When monoclinic Zn<sub>6</sub>MgO<sub>7</sub> (space group C2/m, no. 12) is calculated with MACE-MPA-0+D3(BJ) (machine-learned potential), the bulk modulus is 188 GPa.

We ran rev-vdW-DF2 on hexagonal TiSeTe (space group P-6m2, no. 187) ((0001) plane strained biaxially by +1.5%) and found that its calculated band gap is 0.0 eV.

We ran DFT (PBEsol) on rhombohedral MnCs<sub>4</sub>As<sub>2</sub>Cl<sub>12</sub> (space group R-3m, no. 166) (-0.75% uniaxial strain parallel to [1-100]) and found that its lattice constant c is 35.53 Å, its density is 3.570 g/cm³, its mean distance to the nearest neighbour is 2.645 Å, its shortest distance from Cl to its first shell of neighbours is 2.335 Å, its longest distance from Cl to its first shell of neighbours is 2.725 Å and its mean transverse strain is 0.184 %.

When cubic Al<sub>2</sub>RbCsCl<sub>6</sub> (space group F-43m, no. 216) is calculated with HSE06@PBE, the calculated band gap is 2.9 eV.

When rhombohedral Ta<sub>6</sub>ZrC<sub>7</sub> (space group R-3m, no. 166) ((0001) plane strained biaxially by +1.5%) is calculated with DFT (PBEsol), the volume is 11 Å³/atom.

We ran RPBE on monoclinic LuLaO<sub>3</sub> (space group P2<sub>1</sub>/m, no. 11) (remark: doubtful) and found that its hole mass (harmonic mean over directions) is 1.401 m_e.

When Mg3BiPAs2 (space group P-6m2) (at 1.5 GPa) is calculated with DFT (PBEsol), the lowest optical phonon at the zone centre (negative if imaginary) is -38.84 cm⁻¹.

When cubic Laves phase Al<sub>2</sub>Lu ((001) plane strained biaxially by +0.75%) is calculated with PET-MAD-S 1.6 (machine-learned potential), the energy relative to the unstrained cell is 1.199 meV/atom and the mean in-plane stress, positive in tension is 1.380 GPa.

When trigonal InBSb<sub>2</sub> (space group P3m1, no. 156) is calculated with DFT (LDA), the formation energy is 0.4 eV/atom.

When InGa2SbBi2 (space group P3m1) (+1.5% biaxial strain in the (0001) plane) is calculated with AM05, the calculated band gap is 0.0 eV.

We ran DFT (PBE) on rhombohedral Ni<sub>6</sub>V<sub>2</sub>Nb<sub>5</sub> (space group R-3m, no. 166) and found that its largest spin moment on one atom is 0.000 μB.

When CsCl-type OsHf ((111) plane strained biaxially by +2%) is calculated with MACE-MPA-0 (machine-learned potential), the energy relative to the unstrained cell is 17.61 meV/atom and the mean in-plane stress, positive in tension is 8.011 GPa.

We ran MACE-MPA-0 (machine-learned potential) on tetragonal CuLaOSe (space group P4/nmm, no. 129) ((110) plane strained biaxially by -1%) and found that its volume is 18 Å³/atom. Experimentally, unstrained CuLaOSe (P4/nmm) has a volume of 18.19 Å³/atom (diffraction).

When LiNbO3 (space group C2/m) is calculated with DFT (PBE), the volume is 13 Å³/atom. In experiments on LiNbO3 (R3c), the volume is 10.62 Å³/atom (293 K, diffraction).

We ran DFT (r2SCAN) on ψ-In<sub>2</sub>Au<sub>3</sub> ((0001) plane strained biaxially by +1%) and found that its density of states within about 0.2 eV of the Fermi level is 0.262 states/eV per atom, its energy relative to the unstrained cell is 1.980 meV/atom and its mean in-plane stress, positive in tension is 1.473 GPa.

We ran PET-OMat-S (machine-learned potential) on monoclinic SnGeSi<sub>6</sub>O<sub>16</sub> (space group C2, no. 5) (+2% equibiaxial strain in (010), other strain components zero) and found that its energy relative to the unstrained cell is 1.640 meV/atom and its mean in-plane stress, positive in tension is 0.786 GPa.

When trigonal TiVHfO<sub>6</sub> (space group P3m1, no. 156) (external pressure of 15 GPa) is calculated with DFT (r2SCAN), the density of states within about 0.2 eV of the Fermi level is 0.246 states/eV per atom, the spin polarisation near the Fermi level is 100 % and the largest spin moment on one atom is 1.065 μB.

When monoclinic LuYLa<sub>2</sub>O<sub>6</sub> (space group Pm, no. 6) is calculated with DFT (PBE), the lattice constant a is 5.937 Å, the lattice constant b is 3.775 Å, the lattice constant c is 6.643 Å, the density is 7.112 g/cm³, the mean distance to the nearest neighbour is 2.268 Å and the β of the conventional cell is 90.76 °.

We ran DFT (PBEsol) on hexagonal close-packed Al ((0001) plane strained biaxially by +1%) and found that its lattice constant a is 2.856 Å, its lattice constant c is 4.685 Å, its density is 2.708 g/cm³, its mean distance to the nearest neighbour is 2.856 Å, its shortest distance from Al to its first shell of neighbours is 2.856 Å and its longest distance from Al to its first shell of neighbours is 2.865 Å. As measured, unstrained Al (phase not stated) has a density of 2.7 g/cm³ (4.2 K, 99.7% purity).

We ran SevenNet-0+D3(BJ) (machine-learned potential) on trigonal In<sub>4</sub>Te<sub>2</sub>SeS (space group P3m1, no. 156) and found that its volume is 32 Å³/atom.

We ran DFT (LDA) on an isolated sheet of BiPS<sub>3</sub> and found that its ionization energy is 6.1 eV.

We ran DFT (PBE) on SnGe3SeTe3 (space group Cm) (+1% biaxial strain in the (001) plane) and found that its hole mass (harmonic mean over directions) is 0.261 m_e, its energy relative to the unstrained cell is 1.414 meV/atom and its mean in-plane stress, positive in tension is 0.844 GPa.

We ran DFT (PBE) on an isolated sheet of Mo<sub>2</sub>Se<sub>2</sub>TeS (+0.75% equibiaxial in-plane strain) and found that its mean distance to the nearest neighbour is 2.555 Å, its height between the outermost atoms is 3.780 Å, its shortest distance from Te to its first shell of neighbours is 2.789 Å and its longest distance from Te to its first shell of neighbours is 2.813 Å.

When trigonal ZnSiN<sub>2</sub> (space group P3m1, no. 156) (+2.25% equibiaxial strain in (0001), other strain components zero) is calculated with DFT (PBE), the mean distance to the nearest neighbour is 1.811 Å, the shortest distance from Zn to its first shell of neighbours is 1.979 Å and the longest distance from Zn to its first shell of neighbours is 2.158 Å.